- BaHgO2 [Pnnm]: HSEsol volume 20.4 Å³ per atom; vs measured: BaHgO2 (P6322): volume = 20.59 Å³/atom (diffraction)
- α-ZrNCl: rev-vdW-DF2 step in the vacuum level across a free layer 0.00 eV
- Al6 Ca2 Sr3 [P6̄m2]: r2SCAN magnetic moment 0.00 μB per atom
- GeSi3As [P-3m1]: r2SCAN+rVV10 volume 21.5 Å³ per atom
- aluminium cyclohexaphosphate (AlP₃O₉): r2SCAN+rVV10 magnetic moment 0.00 μB per atom
- μ-Nb₇Ni₆: r2SCAN formation energy -0.21 eV per atom
- Au1 Br8 Ta1 [P1̄]: r2SCAN+D4 density 5.22 g/cm³, energy above competing phases 16 meV/atom
- B3 S4 Se1 [P2₁/m]: HSE06+D3 volume 21.1 Å³ per atom